Simulation summary

a hybrid's calculation of manganese's light (HSE06 ΔSCF on r2SCAN+U's structure, scaled to measurement) gives Cs3Mg(PH2)2(PO4) (space group P-1) (ion: Mn2+) a luminescence energy of divalent manganese of 2.39 eV.
DFT (r2SCAN) gives the (0001) surface plane of lithium niobite (LiNbO2) an ionization energy of 1.29 eV.